We ran DFT-PBE on Gd₃LaO₆ (space group Pm, monoclinic) and found that its unit-cell parameter a is 6.012 Å, its lattice parameter b is 3.781 Å and its unit-cell parameter c is 6.605 Å. When RuVO4 (space group Cmmm) is calculated with DFT-PBEsol, the unit-cell parameter a is 6.519 Å, the lattice parameter b is 6.620 Å, the unit-cell parameter c is 2.749 Å, the calculated density is 6.046 g/cm^3, the mean nearest-neighbor separation is 1.901 Å and the minimum nearest-neighbour distance is 1.887 Å. We ran rev-vdW-DF2 on GeSb₂Se₂Te₂ (space group R3m, rhombohedral) and found that its unit-cell parameter a is 4.146 Å and its unit-cell parameter c is 40.16 Å. When substitutional Hg on the Ag site in silver indium selenide (AgInSe₂) (space group P4/nmm, tetragonal) (1 in 8) is calculated with DFT-PBEsol, the unit-cell parameter a is 3.935 Å, the unit-cell parameter c is 11.39 Å, the average bond length at the dopant site (6 nearest neighbors) is 2.874 Å and the relative change in mean atomic volume is 0.834 %. When P substituting for S (site 2 of 4) in InGa3S4 (space group P3m1) (1 in 16) is calculated with r2SCAN+D3(BJ), the unit-cell parameter a is 3.666 Å, the unit-cell parameter c is 15.43 Å, the average bond length at the dopant site (3 nearest neighbors) is 2.306 Å and the relative change in mean atomic volume is -0.418 %. We ran DFT-r2SCAN on substitutional Sb on the As site in ordered InP₀.₅As₀.₅ (space group Pmn2₁, orthorhombic) (1 in 8) and found that its unit-cell parameter a is 4.254 Å, its lattice parameter b is 7.377 Å, its unit-cell parameter c is 6.989 Å, its average bond length at the dopant site (4 nearest neighbors) is 2.774 Å and its relative change in mean atomic volume is 1.346 %. We ran DFT-PBEsol on AlAs₂In₂Sb (space group P3m1, trigonal) and found that its unit-cell parameter a is 4.310 Å and its unit-cell parameter c is 10.59 Å. We ran DFT-r2SCAN on a free-standing 2D crystal of tantalum disulfide (TaS₂) and found that its unit-cell parameter a is 3.337 Å, its mean nearest-neighbor separation is 2.473 Å, its height difference Δz between the highest and lowest atoms is 3.099 Å and its average distance between Ta and its 6 nearest neighbours is 2.473 Å. We ran DFT-PBEsol on As₂Cu₂Mg₃Te (space group P4/mmm, tetragonal) and found that its unit-cell parameter a is 3.987 Å and its unit-cell parameter c is 9.415 Å. When loellingite iron diarsenide is calculated with DFT-PBE, the unit-cell parameter a is 5.308 Å, the lattice parameter b is 5.992 Å, the unit-cell parameter c is 2.886 Å, the calculated density is 7.443 g/cm^3, the mean nearest-neighbor separation is 2.361 Å and the minimum nearest-neighbour distance is 2.361 Å. Experiment gives it a = 5.301, b = 5.986, c = 2.882 Å (diffraction, on the paper's own axes) and a density of 7.476 g/cm³ (loellingite, 299 K, X-ray cell volume). We ran DFT-r2SCAN on F substituting for O (4-fold site) in NaLiNb2O6 (space group R3) (1 in 24) and found that its unit-cell parameter a is 5.356 Å, its unit-cell parameter c is 13.83 Å, its average bond length at the dopant site (4 nearest neighbors) is 2.241 Å and its relative change in mean atomic volume is 0.474 %. We ran DFT-PBE on substitutional Sb on the vanadium site in B₂MnO₆V (space group R3̄, rhombohedral) (1 in 4) and found that its unit-cell parameter a is 4.718 Å, its unit-cell parameter c is 15.07 Å, its average bond length at the dopant site (6 nearest neighbors) is 2.018 Å and its relative change in mean atomic volume is 4.012 %. When HfSi (space group P63/mmc) is calculated with DFT-PBEsol, the unit-cell parameter a is 3.689 Å, the unit-cell parameter c is 6.639 Å, the calculated density is 8.766 g/cm^3, the mean nearest-neighbor separation is 2.700 Å and the minimum nearest-neighbour distance is 2.700 Å. As measured, HfSi (FeB type, Pnma) has a density of 10.27 g/cm³. We ran DFT-PBEsol on substitutional In on the Al site in aluminum antimonide (AlSb) (1 in 16) and found that its unit-cell parameter a is 6.189 Å, its average bond length at the dopant site (4 nearest neighbors) is 2.796 Å and its relative change in mean atomic volume is 1.002 %. When a thin film exposing the (101) face of zirconia (ZrO₂) (about 15 Å thick) is calculated with DFT-PBEsol, the unit-cell parameter a is 3.584 Å, the lattice parameter b is 6.297 Å, the mean nearest-neighbor separation is 2.070 Å and the height difference Δz between the highest and lowest atoms is 13.39 Å. We ran DFT-r2SCAN on substitutional S on the P site in CaCuP (space group P6₃/mmc, hexagonal) (1 in 8) and found that its unit-cell parameter a is 3.991 Å, its unit-cell parameter c is 8.012 Å, its average bond length at the dopant site (3 nearest neighbors) is 2.384 Å and its relative change in mean atomic volume is 0.268 %. When ordered In₀.₅Al₀.₅P₀.₅As₀.₅ (space group R3m, rhombohedral) is calculated with DFT-PBEsol, the unit-cell parameter a is 4.084 Å and the unit-cell parameter c is 40.03 Å. When ordered In₀.₅Ga₀.₅AlO₃ (space group Cm, monoclinic) is calculated with DFT-PBEsol, the unit-cell parameter a is 12.34 Å, the lattice parameter b is 3.074 Å and the unit-cell parameter c is 5.858 Å. When Al₂Ga₂O₈Si (space group C2/m, monoclinic) is calculated with DFT-PBE, the unit-cell parameter a is 12.14 Å, the lattice parameter b is 2.919 Å and the unit-cell parameter c is 9.273 Å. When platinum(II) sulfide (PtS) (space group P4₂/mmc, tetragonal) (under -1% of biaxial strain in the (001) plane) is calculated with DFT-PBEsol, the unit-cell parameter a is 3.439 Å and the unit-cell parameter c is 6.120 Å. Experimentally, unstrained PtS (cooperite, P42/mmc) has a = 3.47, c = 6.11 Å (298 K, X-ray diffraction). When Cd substituting for In (site 2 of 2) in In2Ga3AlSb6 (space group P3m1) (1 in 6) is calculated with DFT-r2SCAN, the unit-cell parameter a is 4.406 Å, the average bond length at the dopant site (4 nearest neighbors) is 2.766 Å and the relative change in mean atomic volume is -0.319 %. When HfTi5N6 (space group C2/m) is calculated with DFT-PBEsol, the unit-cell parameter a is 15.64 Å, the lattice parameter b is 3.015 Å and the unit-cell parameter c is 5.223 Å. When CuPdSi₄ (space group R3̄m, rhombohedral) is calculated with DFT-PBE, the unit-cell parameter a is 4.127 Å, the unit-cell parameter c is 19.21 Å, the calculated density is 4.963 g/cm^3, the mean nearest-neighbor separation is 2.449 Å and the average distance between Si and its 4 nearest neighbours is 2.487 Å. We ran PBE+D3(BJ) on AsBi₄ClTe₄ (space group C2/m, monoclinic) and found that its unit-cell parameter a is 19.70 Å, its lattice parameter b is 4.292 Å, its unit-cell parameter c is 7.456 Å, its calculated density is 7.729 g/cm^3, its mean nearest-neighbor separation is 3.034 Å and its β (conventional cell) is 96.84 degrees.